Simulation summary

Zn$_4$NbTi (No. 216) by PBEsol → atomic volume 14 Å³ per atom
Sn$_5$TeSe$_4$ (No. 12), pressurized to 3 GPa by PBEsol → atomic volume 26 Å³ per atom
GeH$_3$Cl (No. 36) by HSE12 → effective mass of electrons 0.57 mₑ
Ag$_3$NiCo$_2$ (No. 156) by OFR2 → net magnetic moment μ 0.7 μB per atom
C8H6BrN3O2 (P-1), -1.2% biaxial strain in the (001) plane by r2SCAN+rVV10 → calculated E$_g$^dir 3.190 eV
V3Ta2Al (P4/mmm) by HISS+SOC (remark: doubtful: the run may have ended in a false, metastable or unconverged electronic or spin state) → atomic volume 15 Å³ per atom
Zn$_3$HgS$_3$Te (No. 160) by HSE06 → calculated band gap E$_g$ 0.0 eV
ω-Ti by EAM (force field) → atomic volume 18 Å³ per atom [measured: Ti (P63/mmc): volume 17.66 Å³/atom (diffraction)]
Co6NiTa2Sn2 (P3m1) by MACE-MPA-0 (machine-learned potential) → ΔE$_f$ 0.0 eV per atom
Ru$_3$Al$_3$Ti$_2$ (No. 166) by BEEF-vdW → ΔE$_f$ -0.4 eV per atom
Hg$_2$Zn$_3$MgS$_2$Se$_4$ (No. 8) by PBEsol+D3(BJ) → effective mass of electrons 0.07 mₑ
La2GeBr2 (R-3m), on the lattice of La2SnBr2 by r2SCAN+rVV10 → orientationally averaged effective hole mass (harmonic average) 0.933 mₑ
AgScTe$_2$ (No. 156) by MACE-MPA-0 (machine-learned potential) → ΔE$_f$ -0.8 eV per atom
LaY2Co4Pb2 (C2/m), on the lattice of LaY2Co4Ga2 by r2SCAN → net magnetic moment μ 0.4 μB per atom
CoRu$_3$NbTi$_3$ (No. 99) by LDA (remark: doubtful) → ΔE$_f$ -0.6 eV per atom
FeScC$_2$ (No. 38) by LDA+U → density of states N(E) averaged over approximately E$_F$ ± 0.2 eV 0.664 states/eV per atom, ⟨v$_F$⟩ 2.324 10⁵ m/s, spin polarisation near the Fermi level -16.54 %, largest atomic spin magnetic moment 0.602 μ_B
MgSiAsP (No. 9), P1 ordering, 67% unlike pairs by LDA → calculated band gap E$_g$ 1.2 eV
L1₂-ordered AgPt$_3$ by PBEsol → ⟨v$_F$⟩ 4.331 10⁵ m/s
ZnCo$_2$W (No. 123) by r2SCAN → density of states N(E) averaged over approximately E$_F$ ± 0.2 eV 0.634 states/eV per atom, ⟨v$_F$⟩ 4.536 10⁵ m/s
ZnBeSe$_2$ (No. 1) by HSE06 → calculated band gap E$_g$ 3.5 eV
HfSnTi$_2$S$_8$ (No. 156) by rev-vdW-DF2 → calculated band gap E$_g$ 0.2 eV
Rh$_2$Al$_2$WNb (No. 44) by r2SCAN → atomic volume 15 Å³ per atom
Ag$_{10}$AuPt (No. 8), -0.8% axial strain in the [010] direction by PBEsol → atomic volume 16 Å³ per atom
Sb$_2$Ga$_2$SSe$_5$ (No. 164) by HSE06+D3(BJ) → calculated band gap E$_g$ 0.0 eV